Ta3S2 (tantalum sulfide) (P2/c) | DFT (r2SCAN) | area-averaged γ of the equilibrium crystal shape (ECS): 0.36 J/m2 | largest {hkl} Wulff area fraction: 78 % | ECS flatness: 5.21 | elongation of the Wulff polyhedron: 1.76 | particle sphericity from the Wulff construction: 0.52 | formation energy of a 5 nm nanoparticle: -0.749 eV per atom
Pd8P (palladium phosphide) (Cmmm), (131) facet | DFT (r2SCAN) | specific surface energy: 1.6 J/m2
LiScGeO4 (Pnma) | NEVPT2 | ⁴A2→⁴T2 transition energy of Cr³⁺: 1.83 eV | Cr³⁺ ⁴T1(F) band energy: 2.83 eV
spinel CdAl2S4 | r2SCAN+rVV10 | formation energy: -1.1 eV per atom
RbLuSe2 (rubidium lutetium selenide) (P6_3/mmc) | r2SCAN+rVV10 | magnetic moment: 0.0 μB per atom
CaScRh2 (Fm-3m), (331) surface | DFT (r2SCAN) | specific surface energy: 1.4 J/m2
CsCl-type CsF | DFT (r2SCAN) | magnetic moment: 0.0 μB per atom
HfN on 2.6 nm HfO2 and 0.5 nm SiO2, oxygen plane with 3 N, contact plane with 2 Ga, second plane with 3 C and 1 vacant | Our DFT code (PBE) | gate threshold voltage: -0.287 V | log10 gate leakage: -3.48 A/cm² | effective work function: 3.92 eV | work of separation: 5.42 J/m2
OsGe2 (osmium germanide) (C2/m), (10-1) facet | r2SCAN+rVV10 | workfunction: 4.8 eV
tetragonal BaO2 (I4/mmm) | DFT (r2SCAN) | calculated smallest direct gap: 2.69 eV
Ge: germanium with 2 N and 1 Si added, in charge state +2, structure 5957a9 | Our DFT code (PBEsol) | energy difference ΔE with respect to the starting configuration: -3.31 eV
Pt2Ag4Au3 intermetallic (P-3m1), (0001) facet | PET-MAD, on a structure that it relaxed and DFT didn't | oxygen adatom adsorption energy E_ad predicted by an ML potential on its own relaxed structure: 2.08 eV | MLIP adsorption energy of OOH (MLIP-relaxed structure): 3.75 eV | oxygen adsorption energy minus OOH adsorption energy, relaxed and evaluated with a machine-learning interatomic potential: -1.66 eV
M'-type GdTaO4 | DFT (r2SCAN) | magnetic moment: 0.0 μB per atom [experiment: GdTaO4 (C2/c): saturation moment per atom = 1.147 μB (powder, saturating magnetisation at 2 K and 9 T)]
KRh2P2 (potassium rhodium phosphide) (I4/mmm) | r2SCAN+rVV10 | magnetic moment: 0.0 μB per atom
YNiGa intermetallic (Pnma) | DFT (r2SCAN) | density: 6.75 g/cc | energy relative to the most stable decomposition products: -30 meV atom⁻¹ | cohesive energy E_c: 4.53 eV per atom | DOS at E_F: 0.60 per eV per atom
−2.5%-strained GaSb with one Cd atom knocked off its site | PBEsol Born-Oppenheimer dynamics | displacement threshold T_d: 5.83 eV
GaN:Mg (N_Mg = 10^16.65 cm⁻³, T_growth = 1050 °C, anion share = 1) | VASP (PBEsol) | acceptor level E_A: 0.218 eV
AuBO3 (P6_3/mmc) | r2SCAN+rVV10 | magnetic moment: 0.0 μB per atom
CsAs4O6Cl (P6/mmm) | hybrid DFT (HSE06) | calculated smallest direct gap: 4.70 eV
GaAs:Be (N_Be = 10^18.1 cm⁻³, T_growth = 600 °C, anion share = 0.5) | Our DFT code (r2SCAN) (remark: an upper limit) | common logarithm of the compensating charge per cubic centimetre: 12
Sn in Al29Ga19N48 | Our DFT code (r2SCAN, Freysoldt) | energy depth of the (+/−) defect level: -0.00158 eV | effective Hubbard U of the defect: 0.0948 eV | optical ionisation energy (E_opt): 1.22 eV
BaCaSiSeS3 (Pnma) | DFT (r2SCAN) | calculated band-gap energy: 3.4 eV
Mo(100)|CaO|MnO|MnO at −1% strain | Our DFT code (r2SCAN) | work function: 2.84 eV | ordering energy: 66.4 meV | 2D stress of the film: -7.05 N/m | work of separation: 1.89 J/m2
GaN–AlN alloy (35% AlN) doped with Zn to 10^18 cm⁻³ and grown at 1050 °C at anion share 0.98 | Our DFT code (r2SCAN) | electron chemical potential at 300 K: 0.235 eV